According to r²SCAN, brucite magnesium hydroxide in #164 has an electronic permittivity of 2.51. As measured, it has an electronic permittivity of 2.5 (brucite, single crystal, along c, square of measured refractive index).
According to r²SCAN0, tetragonal lanthanum silver antimonide LaAgSb₂ in #129 has an energy of formation of -0.97 eV per atom.
According to r²SCAN+rVV10, tetragonal uranium ruthenium silicide URu₂Si₂ in #139 (remark: without LO-TO splitting) has a top optical phonon of 428 cm⁻¹. Experimentally, it has a highest zone-centre phonon of 434 cm⁻¹ (body-centred tetragonal, single crystal, 300 K, Raman scattering).
According to rev-vdW-DF2, EuF2 in Fm-3m (remark: the same as its TO mode, since it is a metal in this method) has a LO phonon at Γ of 173 cm⁻¹. When it is measured, the zone-centre LO phonon is 347 cm⁻¹ (fluorite, 298 K).